Si3Sb4 (P63/m) was studied in PET-OMAD-S (machine-learned potential), where its volume per atom equals 31 Å³ per atom.

Within PBEsol, AuCuSn2 (P-6m2) is found to have a volume per atom of 20 Å³ per atom.

half-Heusler BiPtY was studied in PBE, where its volume per atom equals 26 Å³ per atom.

AlIn<sub>3</sub>NSb<sub>3</sub> (No. 25) (-1% biaxial strain in the (001) plane) was studied in PBE+D3(BJ), where its volume per atom equals 28 Å³ per atom.

AlIn<sub>2</sub>P<sub>2</sub>Sb (No. 119) (+0.75% biaxial strain in the (001) plane) was studied in LDA, where its volume per atom equals 26 Å³ per atom.

MoSiC2 (P3m1) was studied in PET-MAD-S 1.6 (machine-learned potential), where its volume per atom equals 12 Å³ per atom.

Within PET-OMAD-S (machine-learned potential), RhRu<sub>2</sub> (No. 63) (-2% biaxial strain in the (100) plane) is found to have a volume per atom of 13 Å³ per atom.

FeMnP (No. 129) was studied in PBE, where its volume per atom equals 12 Å³ per atom.

Within rev-vdW-DF2, PdZrSe<sub>4</sub> (No. 10) (-1.2% uniaxial strain along [001]) is found to have a volume per atom of 22 Å³ per atom.

Al<sub>2</sub>W<sub>3</sub>Nb<sub>3</sub> (No. 25) was studied in PBEsol, where its volume per atom equals 16 Å³ per atom.

HgCaMg<sub>2</sub>O<sub>4</sub> (No. 160) (at 15 GPa) was studied in PET-OMat-S+D3(BJ) (machine-learned potential), where its volume per atom equals 11 Å³ per atom.

Within PBE+D4, Na<sub>2</sub>O (No. 194) is found to have a volume per atom of 13 Å³ per atom. As measured, Na2O (Fm-3m) has a volume of 14.25 Å³/atom (diffraction).

Within PET-OMat-S (machine-learned potential), Ag3CuIn8 (C222) (-1.6% uniaxial strain along [100]) (remark: doubtful: it relaxed to a cell whose proportions differ from the given one's by over 8%) is found to have a volume per atom of 23 Å³ per atom.

Within LDA, ordered MoS<sub>1.5</sub>Te<sub>0.5</sub> (No. 187) (+2% biaxial strain in the (0001) plane) is found to have a volume per atom of 19 Å³ per atom.

Within LDA, ordered Si<sub>0.5</sub>Ge<sub>0.25</sub>Sn<sub>0.25</sub> (No. 115) is found to have a volume per atom of 24 Å³ per atom.

ordered PbS<sub>0.5</sub>Se<sub>0.5</sub> (No. 115) was studied in PBEsol, where its volume per atom equals 37 Å³ per atom.

Within PBEsol, TaNb2P3 (C2) is found to have a volume per atom of 16 Å³ per atom.

B2 RuNb (No. 221) was studied in PBE, where its volume per atom equals 16 Å³ per atom. When it is measured, the volume is 16.14 Å³/atom (diffraction).

Within GFN1-xTB (tight binding), ordered In<sub>0.5</sub>Ga<sub>0.5</sub>P (No. 8) (+0.75% uniaxial strain along [100]) is found to have a volume per atom of 24 Å³ per atom.

Within r2SCAN, CrNaO<sub>2</sub> (No. 12) is found to have a volume per atom of 10 Å³ per atom.

Within CHGNet 0.3.0 (machine-learned potential), CrHfO<sub>2</sub> (No. 150) is found to have a volume per atom of 12 Å³ per atom.

HgMg<sub>6</sub>Te<sub>7</sub> (No. 160) was studied in LDA, where its volume per atom equals 33 Å³ per atom.

Within rev-vdW-DF2, AlBN<sub>2</sub> (No. 59) is found to have a volume per atom of 9 Å³ per atom.

CaSi<sub>2</sub> (No. 213) was studied in r2SCAN, where its volume per atom equals 21 Å³ per atom. When CaSi2 (P-3m1) is measured, the volume is 22.25 Å³/atom (diffraction).

cubic ZnSe was studied in RPBE, where its volume per atom equals 25 Å³ per atom. As measured, it has a volume of 22.76 Å³/atom (diffraction).

ordered Mg<sub>0.5</sub>Cd<sub>0.5</sub>F<sub>2</sub> (No. 65) (-3% biaxial strain in the (010) plane) was studied in LDA, where its volume per atom equals 12 Å³ per atom.

NbInS<sub>4</sub> (No. 166) (at 5 GPa) was studied in PET-OMat-S (machine-learned potential), where its volume per atom equals 20 Å³ per atom.

MoVLa<sub>2</sub>N<sub>4</sub> (No. 187) (+2% biaxial strain in the (0001) plane) was studied in PET-MAD-S 1.6 (machine-learned potential), where its volume per atom equals 13 Å³ per atom.

Within PBEsol, CdZnTe2 (P3m1) is found to have a volume per atom of 31 Å³ per atom.

ZrWTe8 (P422) was studied in PET-MAD-S 1.6 (machine-learned potential), where its volume per atom equals 31 Å³ per atom.

Cu<sub>5</sub>Ni (No. 12) (-2% biaxial strain in the (001) plane) was studied in LDA, where its volume per atom equals 10 Å³ per atom.

Within PBE+D3(BJ), Mo2S3Se (P3m1) (+0.5% uniaxial strain along [11-20]) is found to have a volume per atom of 18 Å³ per atom.